First-principles data

Q: What does HSE06 give for RbNa2H3 (Immm, No. 71)?
A: The calculated E_gap is 4.1 eV.

Task: estimate the r²SCAN result for ZrCoNiSi2 (I-4m2, No. 119) (-1% uniaxial strain along [001]).
Answer: lowest zone-center optical phonon frequency (negative if imaginary) 162.8 cm-1

Task: estimate the PBEsol result for Sc6ZnHg2Al3 (Cmmm, No. 65).
Answer: calculated E_gap 0.0 eV

Q: What does PBEsol give for rubidium hexafluorotantalate (RbTaF6) (Fm-3m, No. 225) (remark: without LO-TO splitting)?
A: The maximum zone-center phonon frequency (no LO-TO splitting) is 681 cm-1.

Q: What does rVV10 give for Ag2ZrCl6 (R-3, No. 148) (-1% biaxial strain in the (0001) plane)?
A: The calculated E_gap is 2.5 eV.

Task: estimate the HSE06+D3(BJ) result for TaNbO2Br4I2 (Cm) (-0.8% uniaxial strain along [001]).
Answer: calculated E_gap 1.8 eV

Q: What does r²SCAN+SOC give for orthorhombic Cu2GeSe3 (Imm2)?
A: The density of electronic states g(E) within roughly 0.2 eV on either side of the Fermi level is 0.127 states/eV per atom.

Q: What does HSE06+D3 give for SbGaSSe2 (R3m)?
A: The mass density is 4.895 g/cm³, the average nearest-neighbor distance is 2.480 Å, the cell parameter a is 3.911 Å, the lattice parameter c is 29.32 Å and the mean distance d_avg of the 6 nearest atoms from the Sb site is 2.787 Å.

Task: estimate the LDA result for L21 TaNi2Ga.
Answer: lowest zone-center optical phonon frequency (negative if imaginary) 140.3 cm-1

Task: estimate the r²SCAN result for WAgGa2 (P4/mmm, No. 123).
Answer: ρλ along the c-axis 13.11 10⁻¹⁶ Ω m²

Q: What does r²SCAN give for KMg4P3 (P4/mmm, No. 123)?
A: The lowest zone-center optical phonon frequency (negative if imaginary) is 34.31 cm-1, the average κ_L at 300 K is 1.931 W/(m K), the phonon thermal conductivity κ_ph in the plane normal to c at 300 K is 2.693 W/(m K), the κ_ph ∥ c at 300 K is 0.407 W/(m K) and the directionally averaged lattice thermal conductivity at 300 K without isotope scattering is 1.978 W/(m K).

Q: What does r²SCAN give for Ti3Se2S4 (C2/m, No. 12) (at 4 GPa)?
A: The density of electronic states g(E) within roughly 0.2 eV on either side of the Fermi level is 0.169 states/eV per atom.

In the lab, Cs2NaAlF6 (R-3m) shows a volume of 16.46 Å³/atom (diffraction).
Q: What does HSE06 give for cubic Cs2NaAlF6 (Fm-3m)?
A: The cell volume per atom is 16 A^3/atom.

Q: What does r²SCAN give for InGaAl2N4 (I-42m, No. 121) (-2.4% biaxial strain in the (001) plane)?
A: The (001) out-of-plane strain is 2.685 %.

Q: What does rMS-RPBEl give for CaLi4P2 (R-3m, No. 166)?
A: The hole effective mass (harmonic mean over directions) is 0.448 m₀.

Q: What does r²SCAN+D3(BJ) give for Mg2H2O3 (P-3m1, No. 164) (-3% uniaxial strain along [11-20], other dimensions held) (remark: without LO-TO splitting)?
A: The maximum zone-center phonon frequency (no LO-TO splitting) is 3899 cm-1.

Q: What does PET-MAD-S 1.6 (machine-learned potential) give for Al2InB2As5 (Cm, No. 8)?
A: The cell volume per atom is 20 A^3/atom.

Q: What does HSE06 give for Hf3Ti2SSe9 (P3m1)?
A: The calculated E_gap is 0.6 eV.

Task: estimate the PBEsol result for Cd4Zn2Se2TeS3 (P1, No. 1).
Answer: hole effective mass (harmonic mean over directions) 0.253 m₀, isotropic shear modulus μ (Hill approximation) 19.44 GPa, Young's modulus E in the Hill approximation 52.47 GPa, highest zone-center phonon frequency of the computed cell 307.4 cm-1, Cd2ZnSeTe2–Cd2ZnSeS2 mixing energy (Cmc21 endmembers as reference) 10.41 meV atom⁻¹ and VRH Poisson's ratio 0.349

Q: What does PBEsol give for palladium monosilicide (PdSi) (P4/nmm, No. 129)?
A: The density of electronic states g(E) within roughly 0.2 eV on either side of the Fermi level is 0.246 states/eV per atom and the mean carrier speed at the Fermi energy is 7.034 10⁵ m/s.

When Li2HfO3 (monoclinic, C2/c) is measured, the formation enthalpy is -1774 kJ/mol (298 K).
Q: What does WC give for lithium hafnate (Li2HfO3) (Cmmm, No. 65)?
A: The ΔH_f is -2.9 eV per atom.

Task: estimate the PBEsol+SOC result for TlErTe2 (R-3m, No. 166) (remark: not the ground state; doubtful: the cells may be in different spin or electronic states, so their differences needn't come from the stated change).
Answer: density of electronic states g(E) within roughly 0.2 eV on either side of the Fermi level 1.902 states/eV per atom and maximum absolute m_orb over all atomic sites 3.172 μ_B

Task: estimate the r²SCAN result for CrB-type YGe (Cmcm, No. 63) (+0.8% biaxial strain in the (001) plane).
Answer: density of electronic states g(E) within roughly 0.2 eV on either side of the Fermi level 0.448 states/eV per atom, mean carrier speed at the Fermi energy 5.040 10⁵ m/s, strain energy per atom 1.641 meV atom⁻¹ and mean in-plane normal stress in the tension-positive convention 1.417 GPa

Q: What does LDA give for CuZn3Te4 (P-43m) (-1% biaxial strain in the (110) plane)?
A: The cell volume per atom is 26 A^3/atom.